[GGA-PBEsol] AlCo₂Nb (space group #123), (110) facet, t_film = 3.9 Å: γ_surf = 2.33 J/m²
[r²SCAN] ordered Na₂S₀.₅Se₀.₅ (space group #123), (101) facet, t_film = 15.3 Å: mean nearest-neighbor separation = 2.835 Å, film thickness (nucleus to nucleus) = 13.26 Å, minimum nearest-neighbour distance = 2.786 Å
[GGA-PBEsol] ordered NiGe₀.₅Si₀.₅ (space group #31), (010) facet, t_film = 5.3 Å: density of states within about 0.2 eV of the Fermi energy = 0.641 states/eV per atom
[GGA-PBE] L21 Co₂MnGe: density of states within about 0.2 eV of the Fermi energy = 0.317 states/eV per atom, mean magnitude of the group velocity on the Fermi surface = 5.119 10⁵ m/s, near-EF spin polarization = 97.03 %, largest atomic spin magnetic moment = 2.937 μB; vs expt.: ordered moment 3.25 μB (for Mn, XMCD)
[GGA-PBEsol] WTaN₂ (space group #156), (11-20) facet, t_film = 9.1 Å: mean nearest-neighbor separation = 1.995 Å, film thickness (nucleus to nucleus) = 8.046 Å, minimum nearest-neighbour distance = 1.892 Å
[DFT-LDA] aluminum nitride (AlN) (space group #187), 2D form, N = 4 layers (remark: doubtful): ionisation energy = 5.85 eV; vs expt.: AlN (P63mc): ionisation energy 9.5 eV (air-exposed epitaxial film, unchanged after sputter and anneal, synchrotron ARUPS)
[PET-OMAD-S (machine-learned potential)] ordered BaSn₂.₅Ge₀.₅ (space group #38): atomic volume = 29.7 Å³ per atom
[r²SCAN] BaPd2As2 (space group P4/mmm): a-axis lattice constant = 4.375 Å, length of lattice vector c = 5.817 Å; vs expt.: a = 4.344, c = 5.754 Å (CeMg2Si2-type, primitive tetragonal, powder XRD)
[GGA-PBEsol] RhCo (space group P-6m2), neutral Rh vacancy, under +2% of biaxial strain in the (0001) plane, 36-atom cell, Co-rich: formation energy = 2.63 eV
[GGA-PBE] NbTaK₂O₆ (space group #123), neutral Li at an interstitial site (Liᵢ), pure-element reservoirs, 30-atom supercell (remark: doubtful: it includes the strain energy of another functional's geometry): formation energy = -0.13 eV
[GGA-PBE] MoNb₃Ta₄C₆ (space group #6) (remark: doubtful: it includes the strain energy of another functional's geometry): enthalpy of mixing ΔH_mix from the R3m end members Ta₂Nb₂C₃ and Ta₂Mo₂C₃ = -42.99 meV atom⁻¹
[GGA-PBEsol] lithium tantalate (LiTaO₃) (space group #63), (010) facet, t_film = 7.5 Å: mean nearest-neighbor separation = 1.857 Å, film thickness (nucleus to nucleus) = 6.028 Å, minimum nearest-neighbour distance = 1.778 Å